Computed values

Task: estimate the r2SCAN result for Tm2Pd3In (P-3m1).
Answer: mass per unit volume 11.13 g cm⁻³, energy relative to competing phases 28 meV atom⁻¹ and DOS at the Fermi level 0.48 per eV per atom

Task: estimate the r2SCAN result for cubic YHf7Pd16Sn8 (Fm-3m, #225).
Answer: calculated VBM–CBM gap 0.00 eV

Q: What does HSE06 give for monoclinic Ag2In2SiSe6 (Cc, #9)?
A: The calculated min. direct gap is 1.42 eV and the bandgap calculated with spin–orbit coupling (SOC) is 1.41 eV.
As measured, Ag2In2SiSe6 (Cc) has a band gap of 1.76 eV (100 K, optical absorption edge).

Q: What does r2SCAN give for rhombohedral Mn6Fe7 (R3m, #160) (non-spin-polarized)?
A: The mass per unit volume is 8.85 g cm⁻³, the cohesive energy is 3.30 eV per atom and the DOS at the Fermi level is 1.608 per eV per atom.